C4OS5 [Pc, #7], at 2 GPa; rVV10; atomic volume: 16 Å³ per atom [experimental value: C4OS5 (Pc) at ambient pressure: volume 18.66 Å³/atom (294 K, diffraction)]
alpha-V2O5 [Pmmn]; rev-vdW-DF2; atomic volume: 13 Å³ per atom [experimental value: volume 12.91 Å³/atom (diffraction)]
TaSrNO2 [P4mm, #99]; r2SCAN; atomic volume: 13 Å³ per atom
RbK2Cu3P2 [R-3m], +0.75% uniaxial strain along [11-20]; PBE0; atomic volume: 24 Å³ per atom
SnIr [P21/c, #14]; PET-OMat-S (machine-learned potential); atomic volume: 18 Å³ per atom [experimental value: SnIr (P63/mmc): volume 19.05 Å³/atom (diffraction)]
Cu2Mg2Ba3As4 [P-3m1, #164]; SevenNet-l3i5 (machine-learned potential); atomic volume: 27 Å³ per atom
AgNa2VSe4 [I-42m]; PET-OMat-S+D3(BJ) (machine-learned potential); atomic volume: 24 Å³ per atom
matlockite-type BiOBr, -4.5% biaxial strain in the (001) plane; r²SCAN+D3(BJ); atomic volume: 20 Å³ per atom [experimental value: unstrained BiOBr (P4/nmm): volume 20.64 Å³/atom (diffraction)]
ZnNi2Mo [P4/mmm, #123]; r2SCAN; atomic volume: 12 Å³ per atom
As2SO2 [P1], P1 order with 56% unlike pairs; HSE06+D3; atomic volume: 21 Å³ per atom
SrPd3Cu2 [P6/mmm]; PET-OMat-S (machine-learned potential); atomic volume: 18 Å³ per atom
Hf4CN [Cmmm, #65]; TM; atomic volume: 16 Å³ per atom
Ge6SiC [P3m1, #156], -2.4% biaxial strain in the (0001) plane; GFN1-xTB (tight binding); atomic volume: 21 Å³ per atom
CdAuHf4C2 [P-6m2, #187]; TM; atomic volume: 17 Å³ per atom
RuFeSr3O8 [R3m, #160]; r2SCAN (remark: doubtful); atomic volume: 14 Å³ per atom
NiFe2 [Immm, #71]; MEAM (force field) (remark: doubtful: it relaxed to a cell whose proportions differ from the given one's by over 8%); atomic volume: 12 Å³ per atom
Nb5TaC3Se6 [Cm, #8]; BEEF-vdW; atomic volume: 19 Å³ per atom
CsPbI3 [P4/mbm]; r2SCAN; atomic volume: 50 Å³ per atom [experimental value: CsPbI3 (Pnma): volume 44.51 Å³/atom (295 K, diffraction)]
Ti4CrN4 [I4/m]; PBEsol; atomic volume: 10 Å³ per atom
Al3Ga2AsSb4 [Cm, #8]; PBEsol; atomic volume: 28 Å³ per atom
ZnLu3N [P4/mmm, #123]; SCAN+rVV10 (remark: doubtful: the cell isn't fully relaxed); atomic volume: 18 Å³ per atom
Zn2HgCdS4 [C2, #5]; PBEsol; atomic volume: 22 Å³ per atom
CoNbGe [Pnma, #62], +0.75% uniaxial strain along [001]; PET-MAD-S 1.6 (machine-learned potential); atomic volume: 14 Å³ per atom
Ca2Ge3O8 [C2/m]; rigid-ion Morse (force field); atomic volume: 12 Å³ per atom